revPBE run on zinc-blende gallium monoarsenide [F-43m], -1.5% biaxial strain parallel to (001) (remark: doubtful: the gap is so narrow that the bands may be crossed or inverted) finished: computed band gap = 0.14 eV [lab value: unstrained GaAs (F-43m): band gap = 1.42 eV (296 K, photoluminescence peak)]
DFT (PBE) run on alpha-PbO2-type GeO2 [Pbcn] finished: hole eff. mass (directional harmonic avg.) = 0.616 m0